{"compound": "tetragonal lutetium pyrogermanate", "method": "B3LYP", "calculated Eg (direct) [eV]": 5.78, "mass density [g/cc]": 7.07, "signed distance to the hull of all other phases (positive above) [meV atom⁻¹]": 13}
{"compound": "w-boron nitride", "method": "HSE06", "calculated Eg (direct) [eV]": 9.96, "experimental value": "BN (hexagonal (layered), P63/mmc): smallest direct gap = 6.42 eV (film, 300 K, photocurrent excitation spectroscopy)"}
{"compound": "barium thorium phosphide BaThP2", "space_group": "R-3m", "method": "HSE06", "calculated Eg (direct) [eV]": 0.97, "calculated band gap in the presence of spin-orbit coupling [eV]": 0.70, "mass density [g/cc]": 6.03, "signed distance to the hull of all other phases (positive above) [meV atom⁻¹]": -41}
{"compound": "barium hafnium tin oxide Ba3HfSn2O9", "space_group": "P4/mmm", "method": "HSE06", "calculated Eg (direct) [eV]": 3.46, "calculated band gap in the presence of spin-orbit coupling [eV]": 3.17}
{"compound": "zirconium niobium oxide ZrNb2O7", "space_group": "C2/c", "method": "HSE06", "calculated Eg (direct) [eV]": 4.50, "calculated band gap in the presence of spin-orbit coupling [eV]": 4.38}
{"compound": "ordered Hf0.5Zr0.5O2", "space_group": "P21/c", "method": "HSE06", "calculated Eg (direct) [eV]": 5.31}
{"compound": "gallium molybdate", "space_group": "Pbcn", "method": "HSE06", "calculated Eg (direct) [eV]": 5.35, "calculated band gap in the presence of spin-orbit coupling [eV]": 5.28}
{"compound": "Al2BeSiN4", "space_group": "I-42m", "method": "HSE06", "calculated Eg (direct) [eV]": 4.69, "mass density [g/cc]": 3.26, "signed distance to the hull of all other phases (positive above) [meV atom⁻¹]": 53}